Calculated properties

Fe8Co5Ni3 in P2/m by PBE → net magnetic moment μ 2.04 μ_B/atom
Sr2ScNbO6 in Amm2 by MACE-MPA-0 (machine-learned potential) (remark: without LO-TO splitting) → maximum zone-center phonon frequency (no LO-TO splitting) 764 cm⁻¹
As1 In1 N1 Sc1 in P3m1 by PBE0 → theoretical bandgap 1.34 eV
ordered K$_{0.5}$Li$_{0.5}$TaO$_{3}$ in R32 by r²SCAN → average volume per atom 12.0 Å³/atom
gallium(II) sulfide, ultrathin sheet, on the lattice of GaSe by CHGNet 0.3.0+D3(BJ) (machine-learned potential) (remark: without LO-TO splitting) → maximum zone-center phonon frequency (no LO-TO splitting) 235 cm⁻¹
Mg1 O2 Sn1 in Pm, at 5 GPa by PBE+D3(BJ) → CBM effective mass 0.52 mₑ
tellurium dibromide in P4$_{2}$/mnm, on the lattice of TeI2 by rev-vdW-DF2 → C11 1.78 GPa, C12 1.84 GPa, C13 0.24 GPa, C33 22.71 GPa, C44 -0.09 GPa
SnZr2NbO8 in P-4m2 by PBEsol (remark: doubtful) → density of states N(E) averaged over approximately E$_{F}$ ± 0.4 eV 0.244 states/eV per atom
C3 Nb1 Ta1 W1 in I4mm by PBE → average volume per atom 11.0 Å³/atom
ordered PtNi$_{3}$Ge$_{0.5}$Si$_{1.5}$ in Pm by SevenNet-l3i5 (machine-learned potential) (remark: doubtful: it relaxed to a cell whose proportions differ from the given one's by over 8%) → bulk modulus B$_{0}$ 174 GPa
CuAu-ordered Ga2SbAs in P-4m2 by revTPSS → average volume per atom 25.8 Å³/atom
cuprous aluminum tetrachloride in P-42c, +3% shear strain between [001] and [110] by HSE06 → theoretical bandgap 4.50 eV; vs experimental value: unstrained CuAlCl4 (P-42c): optical gap 4.3 eV (powder, diffuse reflectance edge)
dimanganese arsenide in P4/nmm, -1.2% uniaxial strain along [110] by PBEsol → net magnetic moment μ 1.62 μ_B/atom
Co5 Cu1 in P-6m2, +3% biaxial strain in the (0001) plane, other dimensions held by LDA → theoretical bandgap 0.00 eV
molybdenum sulfide selenide in C2/m by PBE+D3(BJ) → average volume per atom 18.6 Å³/atom
lanthanum zinc titanate in R-3, -3% biaxial strain in the (0001) plane by HSE03 → theoretical bandgap 4.46 eV; vs experimental value: unstrained La2ZnTiO6 (P21/c): band gap 3.9 eV (powder, diffuse reflectance)
Li2NbOF5 in P31 by LDA (remark: doubtful: it includes the strain energy of another functional's geometry) → formation energy per atom -3.23 eV/atom
ScAl3O6 in P-3m1, at 8 GPa by PBE → lattice parameter a 3.101 Å, length of lattice vector c 11.54 Å, ρ 3.832 g cm⁻³, mean nearest-neighbour distance 1.884 Å, shortest Al–neighbor distance in the first coordination shell 1.791 Å, longest center-to-vertex distance in the Al coordination polyhedron 2.008 Å
K1 La1 O6 Ti2 in Pmm2 by MACE-MPA-0 (machine-learned potential) → formation energy per atom -3.20 eV/atom
L12 Ni3Fe in Pm-3m, +0.8% biaxial strain in the (110) plane by SevenNet-l3i5 (machine-learned potential) → average volume per atom 11.2 Å³/atom; vs experimental value: unstrained Ni3Fe (Pm-3m): volume 11.14 Å³/atom (diffraction)
GaB3P4 in P-43m by LDA → theoretical bandgap 0.35 eV
Ba2 O6 Sn1 Ti1 in Fm-3m by rigid-ion Morse (force field) → polycrystalline longitudinal sound velocity 6.443 km/s, S-wave velocity of the polycrystalline material 3.643 km/s, Debye temperature derived from elastic moduli 507.9 K
Ge3 Si2 Sn1 in P3m1, -1% uniaxial strain along [1-100] by MACE-MPA-0 (machine-learned potential) → average volume per atom 24.1 Å³/atom
ordered Zr$_{0.75}$Hf$_{0.25}$O$_{2}$ in P-4m2, +3% biaxial strain in the (110) plane by SevenNet-0 (machine-learned potential) → average volume per atom 12.2 Å³/atom
Cr1 Mo1 Si2 in P2$_{1}$, -1.6% biaxial strain in the (001) plane by PBEsol → average volume per atom 12.8 Å³/atom
MnZnOTe in P3m1 by HSE06 → maximum atom-resolved spin moment 4.577 μB
GST124 in R-3m, +1% biaxial strain in the (10-10) plane by PBEsol → strain energy per atom 1.187 meV atom⁻¹, average in-plane normal stress (+ tensile, − compressive) 0.680 GPa
Cl1 Hg1 I1 in P-4m2, +1.5% shear strain between [100] and [001] by HSE06@PBE → theoretical bandgap 1.65 eV
LiAgP2S6 in C2, -1.5% biaxial strain in the (010) plane by GLLB-SC (remark: doubtful) → harmonic mean of the directional hole effective masses 1.002 mₑ
ordered BaZr$_{0.5}$Hf$_{0.5}$O$_{3}$ in P4/mmm, at 8 GPa by PBEsol → average volume per atom 13.9 Å³/atom
Ge3Si3N8 in Cc, +2% biaxial strain in the (100) plane by optB86b-vdW (remark: doubtful) → harmonic mean of the directional hole effective masses 1.614 mₑ
TiTaRu2 in Fm-3m, at 6 GPa by r²SCAN (remark: without LO-TO splitting) → maximum zone-center phonon frequency (no LO-TO splitting) 233 cm⁻¹